Computed values

optB86b-vdW gives Y2PtSe [Cmcm] a V/N of 23.0 Å3/atom.
HSEsol predicts that Rb2NaCeF6 [Fm-3m, no. 225] has a V/N of 18.3 Å3/atom.
r²SCAN+rVV10 predicts that Sn2Te2Se [Pnma, no. 62] has a V/N of 30.4 Å3/atom.
r2SCAN predicts that Mg2Hg [Pnma, no. 62] has a V/N of 20.9 Å3/atom. Measurements on Mg2Hg (Pnma) find a volume of 21.05 Å³/atom (diffraction).
r2SCAN gives TaZn7Ge8As12P4 [P1, no. 1] a V/N of 22.2 Å3/atom.
r2SCAN predicts that YZnGa [P6_3/mmc, no. 194] has a V/N of 20.1 Å3/atom.
HSE06 gives K2MgSnTe4 [I-42m, no. 121] a V/N of 35.0 Å3/atom.
r2SCAN gives TiV2C2 [Immm, no. 71] a V/N of 11.1 Å3/atom.